DFT results

Q: What does LDA give for ilmenite-type CaSnO3?
A: The calculated largest energy gap near the Fermi level is 3.059 eV and the calculated occupied-unoccupied gap is 3.059 eV.
As measured, it has a band gap of 4.4 eV (powder, optical absorption).

Task: estimate the PBEsol result for the (10-10) surface of Sc2ZrAl6 in No. 191 (film 19.9 angstroms in thickness).
Answer: specific surface energy 1.40 J/m^2

Task: estimate the HSE06 result for Fe_Ni in La2YNi in No. 99 (substituted fraction x = 1/8).
Answer: mean density of states in a window of roughly ±0.4 eV centred on EF 0.953 states/eV per atom

Task: estimate the HSEsol result for V_Ge^{0} (site 1 of 7) in Sn3Si5CGe7 in No. 8 (48-atom supercell).
Answer: mean density of states in a window of roughly ±0.4 eV centred on EF 0.125 states/eV per atom

Q: What does MS-PBEl give for YB2C in No. 55 (remark: doubtful: it includes the strain energy of another functional's geometry)?
A: The formation energy per atom is -0.57 eV/atom.

Task: estimate the r2SCAN result for MgSc4ZnO8 in No. 160.
Answer: a 6.203 Å and cell parameter along the c axis 14.88 Å

Task: estimate the r2SCAN result for a neutral In vacancy (12-fold site) in Ca3Zn8In3 in C2/m (28-atom cell).
Answer: mean density of states in a window of roughly ±0.4 eV centred on EF 0.423 states/eV per atom

Q: What does PBEsol give for Cu_Si^{0} in Cu2MnSiS4 in No. 121 (32-atom supercell)?
A: The net spin magnetic moment per cell is 17 μB and the largest local magnetic moment (spin contribution) is 3.974 μB.

Q: What does PBEsol give for CuTe2Se2 in C2/c (remark: without LO-TO splitting)?
A: The highest phonon wavenumber at q = 0 (without LO–TO splitting) is 206 1/cm.

Task: estimate the r2SCAN result for a neutral C vacancy (next to 3 Mo, 2 Nb and 1 Ti) in TiMo2NbC4 in P-1 (32-atom cell, from the pure elements).
Answer: defect formation enthalpy ΔHf -0.35 eV

Task: estimate the MACE-MPA-0 (machine-learned potential) result for MnFe2C in No. 14.
Answer: bulk modulus K 144 GPa

Q: What does PBEsol+DMFT give for V_F^{0} (next to 3 Li and 1 Mn) in Li2MnF5 in No. 15 (32-atom supercell)?
A: The largest long-lived d-shell local moment in the paramagnetic state is 4.884 μB and the largest instantaneous d-electron local moment is 4.895 μB.

Task: estimate the PET-OMAD-S (machine-learned potential) result for In2Al3P5 in No. 160.
Answer: Debye characteristic temperature from elastic data 382.0 K

Q: What does HSE06 give for Lu_Sc (site 3 of 3) in Y2Sc3In2N7 in No. 160 (substituted fraction x = 1/9) (remark: doubtful: it includes the strain energy of another functional's geometry)?
A: The substitutional energy is 0.30 eV.

Task: estimate the r2SCAN result for Sr_Rb (site 1 of 2) in Rb2InBiBr6 in No. 146 (substituted fraction x = 1/6).
Answer: calculated largest energy gap near the Fermi level 1.574 eV and calculated occupied-unoccupied gap 0.000 eV

Task: estimate the r2SCAN result for Al2BiSbO8 in No. 65.
Answer: formation energy per atom -2.13 eV/atom

Task: estimate the rVV10 result for ScTaO4 in No. 10.
Answer: k (193 nm) 0.884

Q: What does HSE06 give for Al_Ge in Sr2Zn2GeSn in No. 187 (substituted fraction x = 1/4) (remark: doubtful: it includes the strain energy of another functional's geometry)?
A: The substitutional energy is 1.07 eV.

Task: estimate the BEEF-vdW result for the (11-20) surface of Al4P2AsSb in P3m1 (4.0 Å film).
Answer: ionization potential (IP) 5.82 eV

Q: What does r2SCAN+SOC give for a nanosheet of Ta3WSe8?
A: The work function is 5.42 eV.

Q: What does PBEsol give for the (1 1 0) surface of Au5AgZn4 in No. 123 (film 4.3 angstroms in thickness)?
A: The specific surface energy is 0.97 J/m^2.

Task: estimate the HSE12s result for the (11-20) surface of Hf2InC in No. 160 (film 8.2 angstroms in thickness) (remark: doubtful: it includes the strain energy of another functional's geometry).
Answer: specific surface energy 2.36 J/m^2

Task: estimate the HSE12s result for the (110) surface of Zr4CoAg in P4/mmm (4.5 Å film) (remark: doubtful: the cells may be in different spin or electronic states, so their differences needn't come from the stated change).
Answer: spin polarisation near the Fermi level 30.67 %

Q: What does mBEEF give for CsCrSe2 in R3m?
A: The net spin moment is 0.75 μB/atom.

Task: estimate the r2SCAN result for ScIn2AlN4 in No. 10.
Answer: a 5.481 Å, b lattice parameter 3.176 Å and cell parameter along the c axis 5.486 Å

Task: estimate the HISS result for a thin (100)-oriented layer of HfRhSi (thickness ~13 Å, Zr replacing the outermost Hf atoms).
Answer: work function 2.55 eV

Q: What does r2SCAN give for ZnW8N9 in No. 9 (dopant pair: middle)?
A: The shortest Zn–Zn distance is 4.051 Å.

Task: estimate the Stillinger-Weber (force field) result for Zn8CdSe9 in No. 8 (dopants close together).
Answer: defect–defect interaction energy (negative if attractive) 0.041 eV

Q: What does HSEsol give for the (0 1 0) surface of Ir6Zn5Ge in No. 65 (film 12.7 angstroms in thickness) (remark: doubtful: it includes the strain energy of another functional's geometry)?
A: The specific surface energy is 2.26 J/m^2.

Task: estimate the r2SCAN result for Ti3CoPd2 in No. 123 (remark: doubtful: it relaxed to a cell whose proportions differ from the given one's by over 8%).
Answer: mean density of states in a window of roughly ±0.2 eV centred on EF 0.857 states/eV per atom, spin polarisation near the Fermi level 26.89 % and largest local magnetic moment (spin contribution) 1.458 μB

Task: estimate the r2SCAN result for Mn_Mg (site 1 of 2) in Mg3Pt12Ge in No. 123 (substituted fraction x = 1/6).
Answer: a 3.928 Å, cell parameter along the c axis 15.68 Å, ⟨d⟩ from the doped site to its 12 NNs 2.762 Å and relative variation of the volume per atom -0.190 %

Q: What does LDA give for As substituting for O in LaYO3 in P-6m2 (1 in 18)?
A: The net spin magnetic moment per cell is 1 μB and the largest local magnetic moment (spin contribution) is 0.321 μB.